Compound & Symmetry & System & Theory & Volume [Å^3/atom] & expt. \\
\hline
HfZrV$_6$Ge$_4$ & Amm2, #38 & biaxial ε$_∥$ = -2.4%, (001) plane & PBEsol & 14.6 & - \\
CoAuAgSn$_2$ & P3m1, #156 & ferromagnetic (10$\bar{1}$1) planes stacked antiferromagnetically & PBEsol & 18.6 & - \\
corundum-type Mg4Ta2O9 & P-3c1 & -0.75% biaxial strain in the (0001) plane & r2SCAN & 10.6 & unstrained Mg4Ta2O9 (P-3c1): volume = 10.82 Å³/atom (diffraction) \\
NbTi$_4$Mo$_5$ & P4/mmm, #123 & - & r2SCAN & 15.9 & - \\
W$_2$Ru$_5$Ni & Amm2, #38 & - & PBEsol & 13.5 & - \\
Mo$_4$IrRhCu$_2$ & P4/mmm, #123 & - & r2SCAN & 14.1 & - \\
Cd$_2$GeSiN$_4$ & I$\bar{4}$, #82 & - & r2SCAN & 12.5 & - \\
GeC$_2$O$_4$ & C2/c, #15 & - & r2SCAN+rVV10 & 12.6 & - \\
Sr$_4$In$_2$Zn$_6$Sn$_3$Ge$_5$ & Fmm2, #42 & biaxial ε$_∥$ = +0.75%, (001) plane & HSE06 & 23.7 & - \\
C$_5$Cl$_2$BrI$_2$N & P2$_1$/c, #14 & - & HSE06+D3(BJ) & 21.9 & - \\
Cu$_2$SnBi & P3m1, #156 & - & PBEsol & 19.6 & - \\
CrWB$_8$ & Pmn2$_1$, #31 & at 8 gigapascals & PET-OMat-S (machine-learned potential) & 7.8 & - \\
Ag$_2$CuPS$_4$ & Fmm2, #42 & - & MACE-MPA-0 (machine-learned potential) & 20.5 & - \\
HCl & Fm$\bar{3}$m, #225 & at 1.5 gigapascals & LDA & 10.4 & HCl (Cmc21) at ambient pressure: volume = 19.77 Å³/atom (diffraction) \\
TaNb$_2$VO$_{10}$ & Cm, #8 & at 6 gigapascals & r2SCAN & 12.4 & - \\
C$_2$H$_6$Mg & P2$_1$/c, #14 & - & HSE06+D3 & 8.3 & - \\
HfTi7O16 & P1 & +1% uniaxial strain along [001] & PBEsol & 11.0 & - \\
ZrS2I2 & P-1 & +1% biaxial strain in the (001) plane & HSE06+D3 & 32.2 & - \\
Rb$_2$K$_2$ZnP$_2$ & R$\bar{3}$m, #166 & under uniaxial strain of +2.4% in the [1$\bar{1}$00] direction & PET-OMat-S (machine-learned potential) & 37.6 & - \\
Co6Al & R-3 & at 6 GPa & MEAM (force field) & 11.3 & - \\
Au$_3$Ag$_2$Zn & Cmmm, #65 & - & PBEsol & 16.3 & - \\
Ca$_3$Au$_2$Hg$_2$Sb$_4$ & P$\bar{3}$m1, #164 & - & MACE-MPA-0 (machine-learned potential) & 27.6 & - \\
CAl$_4$Cl$_6$O & R3m, #160 & at 1 gigapascals & PET-MAD-S 1.6+D3(BJ) (machine-learned potential) & 24.3 & - \\
antiperovskite Sc$_3$TlC & - & - & optB88-vdW & 18.6 & - \\
Au$_6$In$_2$Ag & C2/m, #12 & - & r2SCAN & 18.5 & - \\
Sn$_3$Bi$_2$Se$_3$Te$_3$ & C2/m, #12 & biaxial ε$_∥$ = +1%, (010) plane & PBEsol & 30.7 & - \\
Hf$_3$Ta$_4$TiSi$_4$ & Amm2, #38 & biaxial ε$_∥$ = +2%, (001) plane & PBEsol & 17.0 & - \\
Ba$_2$MgWO$_6$ & P4/mmm, #123 & P4/mmm atomic arrangement with 67% mixed pairs & PBEsol & 13.4 & Ba2MgWO6 (Fm-3m): volume = 13.32 Å³/atom (diffraction) \\
α-As2Te3 & C2/m & -2.4% biaxial strain in the (100) plane & r2SCAN+D3(BJ) & 28.1 & unstrained As2Te3 (C2/m): volume = 28.35 Å³/atom (300 K, diffraction) \\
AuTaCl$_6$ & R$\bar{3}$, #148 & - & SevenNet-0 (machine-learned potential) & 27.5 & - \\
Ga4N2PAs & Cm & - & PET-OMat-S (machine-learned potential) & 16.7 & - \\
WPS$_5$ & C2/c, #15 & - & r2SCAN & 21.7 & - \\